Computed values

Q: What does rSCAN give for cadmium metagermanate [R-3c, rhombohedral] (under an applied pressure of 10 GPa)?
A: The cell volume per atom is 10.0 A^3/atom.
Measurements on CdGeO3 (C2/c) at ambient pressure find a volume of 12.98 Å³/atom (diffraction).

Q: What does MACE-MPA-0 (machine-learned potential) give for CoCu4Al2 [I4mm]?
A: The c44 is 13.75 GPa, the VRH Poisson's ratio is 0.413, the polycrystalline P-wave velocity is 4.692 km/s, the transverse acoustic velocity v_T in polycrystalline form is 1.802 km/s and the Debye temperature derived from elastic moduli is 260.3 K.

Task: estimate the SG4 result for Cu2ZnSnS3Se [Cc, monoclinic] (+1% biaxial strain parallel to (001)).
Answer: average DOS within approximately ±0.4 eV of the Fermi level 0.303 states/eV per atom, strain energy per atom 1.152 meV/atom and mean biaxial stress (tension positive) 1.011 GPa

Task: estimate the DFT (PBEsol) result for ordered Mg0.8Zn0.2S [R3m, rhombohedral] (+1.5% uniaxial strain parallel to [11-20]).
Answer: hole eff. mass (directional harmonic avg.) 0.646 mₑ, strain energy per atom 0.840 meV/atom and σ_uniaxial (tensile > 0) 0.834 GPa

Q: What does DFT (PBEsol) give for Ni3AgIn4 [Im-3m, cubic] (remark: doubtful)?
A: The average DOS within approximately ±0.4 eV of the Fermi level is 0.437 states/eV per atom.

Q: What does DFT (PBEsol) give for PtAu2Fe4 [Cmmm, orthorhombic]?
A: The magnetic moment per atom is 1.62 μ_B/atom.

Q: What does WC give for CaLaMg [I4mm, tetragonal] (remark: doubtful: it includes the strain energy of another functional's geometry)?
A: The heat of formation is -0.01 eV atom⁻¹.

Q: What does hybrid DFT (HSE06) give for MgB2GeO6 [R-3, rhombohedral] (+1.5% shear deformation between [1-100] and [0001])?
A: The theoretical smallest valence-to-conduction band gap at the same k-point is 6.812 eV, the hole eff. mass (directional harmonic avg.) is 1.467 mₑ, the strain energy per atom is 0.429 meV/atom and the tangential stress is 1.096 GPa.